Task: estimate the LAK result for Sn2Si3C4Ge (P3m1).
Answer: calculated VBM–CBM gap 0.00 eV

Task: estimate the r²SCAN result for Sn2TiS3Se3 (P3m1).
Answer: calculated VBM–CBM gap 0.46 eV

Q: What does PBE0 give for HfTiO4 (P-4m2)?
A: The calculated VBM–CBM gap is 4.63 eV.
In experiments on HfTiO4 (orthorhombic, Pbcn), the optical gap is 3.42 eV (film, annealed, indirect allowed transition, XPS Hf:Ti 0.38:0.62, optical absorption).

Q: What does PBE give for In7As2Sb5 (R3m)?
A: The calculated VBM–CBM gap is 0.00 eV.

Q: What does GW (G0W0 from PBEsol) give for ordered SbOBr0.5I0.5 (P4mm)?
A: The calculated VBM–CBM gap is 1.94 eV.

Task: estimate the PBE+D3(BJ) result for KHgH2S2 (P-4m2) (at 8 GPa).
Answer: calculated VBM–CBM gap 0.00 eV

Task: estimate the SCAN result for CuBiO2 (R-3m).
Answer: calculated VBM–CBM gap 0.00 eV

Task: estimate the LAK result for Pb3SO6 (Cmcm).
Answer: calculated VBM–CBM gap 2.96 eV

Q: What does HSE06 give for Cd2SnSeTe2 (P-3m1) (with the lattice vectors of SnGe2SeTe2)?
A: The calculated VBM–CBM gap is 0.00 eV.

Task: estimate the HSE06@PBE result for ordered K0.5Li0.5TaO3 (R3).
Answer: calculated VBM–CBM gap 4.67 eV

Task: estimate the TPSS result for tetragonal lead titanate (-1.5% biaxial strain parallel to (110), zero out-of-plane strain).
Answer: calculated VBM–CBM gap 1.64 eV

Task: estimate the PBE result for alpha-molybdenum disilicide (-0.75% biaxial strain parallel to (110)).
Answer: calculated VBM–CBM gap 0.00 eV

Q: What does HSE06 give for hexagonal yttrium oxide (P-3m1)?
A: The calculated VBM–CBM gap is 5.74 eV.
As measured, Y2O3 (cubic bixbyite, Ia-3) has an optical gap of 5.71 eV (powder, diffuse reflectance).

Task: estimate the r²SCAN result for Zn2Nb (Fd-3m).
Answer: calculated VBM–CBM gap 0.00 eV

Task: estimate the revPBE result for ordered Cd0.5Hg0.5S0.5Te0.5 (P3m1).
Answer: calculated VBM–CBM gap 0.00 eV

Q: What does GW (G0W0 from PBEsol) give for Al2GaAsSb2 (Pm)?
A: The calculated VBM–CBM gap is 0.99 eV.

Q: What does HSE06@PBE give for ordered Li3OCl0.5Br0.5 (P4/mmm) (uniaxial strain ε = +2.4% along [001])?
A: The calculated VBM–CBM gap is 6.01 eV.

Q: What does HSE06 give for CdPb2SeTe2 (P3m1) (external pressure of 3 GPa)?
A: The calculated VBM–CBM gap is 0.41 eV.

Task: estimate the PBE result for nordenskiöldine (CaB2SnO6) (external pressure of 16 GPa).
Answer: calculated VBM–CBM gap 4.62 eV

Task: estimate the PBE result for GaInO3 (Cm).
Answer: calculated VBM–CBM gap 1.05 eV
Experimentally, GaInO3 (β-Ga2O3 type, C2/m) has a band gap of 3.3 eV (approximate).

Q: What does GW (G0W0 from PBEsol) give for ordered Ge0.5Si0.5C (P-6m2)?
A: The calculated VBM–CBM gap is 2.15 eV.

Q: What does r²SCAN give for Pt9Mo (P-6m2)?
A: The calculated VBM–CBM gap is 0.00 eV.

Q: What does PBE give for VTi2HfSi4 (Pmm2)?
A: The calculated VBM–CBM gap is 0.00 eV.

Task: estimate the HSE06@PBE result for TlBr (thallium bromide) (Pm-3m) (with the lattice vectors of TlCl).
Answer: calculated VBM–CBM gap 1.78 eV
In experiments on unstrained TlBr (cubic, Pm-3m), the band gap is 2.68 eV (298 K).

Task: estimate the HSEsol result for Sb2PAs (P213).
Answer: calculated VBM–CBM gap 0.00 eV

Q: What does LDA give for Ta4GeAlC2 (P-6m2)?
A: The calculated VBM–CBM gap is 0.00 eV.

Task: estimate the PBE result for C (Ia-3) (at 2.5 GPa).
Answer: calculated VBM–CBM gap 2.44 eV
Experimentally, C (phase not stated) at ambient pressure has a band gap of 5.5 eV (indirect).

Q: What does HSE06 give for ZnSe (zinc selenide) (P4/nmm)?
A: The calculated VBM–CBM gap is 2.75 eV.
Experiment gives ZnSe (F-43m) a band gap of 2.8 eV (bulk).

Task: estimate the HSE06@PBE result for cubic BaZrO3 (Pm-3m).
Answer: calculated VBM–CBM gap 5.06 eV
In the lab, it shows a band gap of 5.3 eV (cubic perovskite).

Q: What does AM05 give for ordered KTa0.5Nb0.5O3 (Fm-3m)?
A: The calculated VBM–CBM gap is 1.79 eV.
As measured, KTa0.5Nb0.5O3 (alloy) has a band gap of 3.6 eV.

Task: estimate the PBE result for HfPbO2S (P4/mmm) (external pressure of 7.5 GPa).
Answer: calculated VBM–CBM gap 1.41 eV

Task: estimate the HSE06+D3(BJ) result for ordered GaP0.4As0.4Sb0.2 (I-4m2).
Answer: calculated VBM–CBM gap 1.36 eV